## Cs<sub>4</sub>RbInPb<sub>8</sub> (R-3m)
r2SCAN+rVV10 results
atomic volume: 42.2 A^3/atom

## In<sub>2</sub>BiP (I-42d)
r2SCAN+rVV10 results
atomic volume: 31.0 A^3/atom

## MgNb<sub>5</sub>Sb<sub>2</sub> (P-4m2)
r2SCAN+rVV10 results
atomic volume: 18.6 A^3/atom

## Nb3V2O6 (R3)
r2SCAN+U results
atomic volume: 11.7 A^3/atom

## Rb<sub>2</sub>Ru<sub>2</sub>Re<sub>4</sub>Te<sub>11</sub> (C2/c)
r²SCAN results
atomic volume: 29.6 A^3/atom

## Cu<sub>4</sub>Se<sub>3</sub> (R-3m)
optB86b-vdW results
atomic volume: 18.7 A^3/atom

## Cs<sub>4</sub>SnO<sub>4</sub> (C2/c)
r²SCAN results
atomic volume: 26.4 A^3/atom
observed: Cs4SnO4 (P21/c): volume = 25.88 Å³/atom (diffraction)

## Al<sub>2</sub>CO (aluminium monoxycarbide) (I-42d)
r²SCAN results
atomic volume: 11.2 A^3/atom

## Sc<sub>2</sub>Ti<sub>2</sub>N<sub>3</sub> (C2/m)
r²SCAN results
atomic volume: 12.0 A^3/atom

## ZnAl<sub>2</sub> (Cmcm)
optB86b-vdW results
atomic volume: 16.1 A^3/atom

## Cu9Al3Ge (P-42m)
r²SCAN results
atomic volume: 12.4 A^3/atom

## LiNbIrGa (F-43m)
r2SCAN+rVV10 results
atomic volume: 14.2 A^3/atom